PBE0@PBE predicts that AsGa₃In₃P₅ (P3m1) ([11̄00], [0001] shear strain component = +1.5%) has a calculated minimum direct energy gap of 1.409 eV.

HSE06@PBE predicts that LuNbO₄ (P2/c) ((001) in-plane biaxial strain of +1.5%, no out-of-plane cell relaxation) has a calculated minimum direct energy gap of 5.691 eV.

Measurements on ZnSe0.5Te0.5 (alloy, F-43m) find a band gap of 2.3 eV. rev-vdW-DF2 predicts that SeTeZn₂ (R3m) has a calculated minimum direct energy gap of 0.409 eV.

r2SCAN gives Cu₂O₂₄P₆TeTi₃ (R3) (+1.5% equibiaxial strain in (0001)) a calculated minimum direct energy gap of 0.732 eV.

HSE06 gives a 2D form of Sb₂Se₃ a calculated minimum direct energy gap of 1.185 eV.

When unstrained Zn3In2S6 (P3m1) is measured, the band gap is 2.8 eV (optical absorption). HSE06 predicts that Zn3In2S6 (P3m1) (+2.25% uniaxial strain along [1-100], other dimensions held) has a calculated minimum direct energy gap of 0.753 eV.

PBE+D4 gives Al₅As₃Sb₂ (Imm2) a calculated minimum direct energy gap of 0.844 eV.

PBE gives Au₃LiO₂ (R3̄m) a calculated minimum direct energy gap of 0.996 eV.

GW (G0W0 from PBE) predicts that C₂PbSi (P6₃mc) has a calculated minimum direct energy gap of 1.238 eV.

When Al2GaN3 (alloy, P63mc) is measured, the band gap is 4.87 eV (film, optical transmittance and reflectance). PBEsol0 gives Al₂GaN₃ (P3m1) (fixed ScAl₂N₃ cell) a calculated minimum direct energy gap of 4.288 eV.

HSE06@PBE gives Mg₃S₄Se₄Zn₅ (Pm) ([010] axis strained uniaxially by -1.5%) a calculated minimum direct energy gap of 2.879 eV.

HSE06@PBE predicts that SnSiO4 (P21/c) (+2% uniaxial strain along [100], other dimensions held) has a calculated minimum direct energy gap of 3.718 eV.

Measurements on AlN (F-43m) find a smallest direct gap of 5.93 eV (film, spectroscopic ellipsometry). GW (G0W0 from PBE) gives AlN (F4̄3m) ((001) in-plane biaxial strain of +1.6%, no out-of-plane cell relaxation) a calculated minimum direct energy gap of 5.213 eV.

GW (G0W0 from PBE) predicts that Al₃InN₄ (P3m1) (under an applied pressure of 10 GPa) has a calculated minimum direct energy gap of 2.752 eV.

PBE0 gives BaLa3As3S (P-6m2) a calculated minimum direct energy gap of 2.436 eV.

PBEsol predicts that O₅TaV (I4mm) (fixed TaNbO₅ cell) (remark: doubtful: the gap is so narrow that the bands may be crossed or inverted) has a calculated minimum direct energy gap of 0.029 eV.